Computed values

At the PBEsol+D3(BJ) level, BiSbSe2Te (No. 160) shows an atomic volume of 27 A^3/atom.
At the PET-OMat-S (machine-learned potential) level, β-Si3N4 (P63/m) shows an atomic volume of 11 A^3/atom. As measured, it has a volume of 10.42 Å³/atom (diffraction).
According to GGA-PBE, InB5As6 (No. 6) has an atomic volume of 16 A^3/atom.
According to GGA-PBEsol, Al6AsP5 (No. 8) has an atomic volume of 21 A^3/atom.